Simulation summary

[WC] (110)-oriented HfTi₂N₃ surface (No. 139), 6.5 Å film: work function = 2.49 eV
[DFT (PBE)] (112̄0)-oriented RuCuAl₄ surface (No. 166), 8.2 Å film: work function = 4.40 eV
[DFT (PBEsol)] ZrNbCN (No. 123), vanadium on the Zr site, 12.5% V: density of states within about 0.4 eV of the Fermi level = 0.399 states/eV per atom
[PET-OMat-S (machine-learned potential)] zirconium diarsenide (ZrAs₂) (No. 62), (001) face, 4.5 Å film: surface energy = 0.93 J/m2
[PBE+D3(BJ)] HfTiSe4 (P-3m1), neutral Hf vacancy, 24-atom cell, from the pure elements: formation energy = 6.70 eV
[DFT (PBE)] (100)-oriented RuCoSi₂ surface (No. 4), 9.2 Å film: surface energy = 2.35 J/m2
[DFT (PBEsol)] ordered BiSbSe₀.₇₅S₀.₂₅Te₂, sheet (remark: doubtful: the cell and its end members may not have kept one structure): energy of mixing from BiSbSeTe2 and BiSbSTe2 as such sheets = -0.053 meV/atom
[DFT (PBEsol)] Li3N (P6/mmm), (10-10) surface, 12.5 Å film: computed band gap = 0.93 eV; vs observed: bulk Li3N (P6/mmm): band gap = 2.2 eV (300 K)
[rVV10] PdSe2 (Pa-3), Bi substituting for Se, 6.25% Bi: density of states within about 0.4 eV of the Fermi level = 0.565 states/eV per atom
[DFT (PBEsol)] magnesium germanide (Mg₂Ge), (111) film, about 11 Å thick: electron affinity = 2.88 eV
[r²SCAN+D3(BJ)] AlSb (I-4m2): volume = 29.0 Å³/atom; vs observed: AlSb (F-43m): volume = 28.86 Å³/atom (diffraction)
[DFT (r2SCAN)] ScAlIn2O6 (R3): mean electron effective mass = 0.33 m_e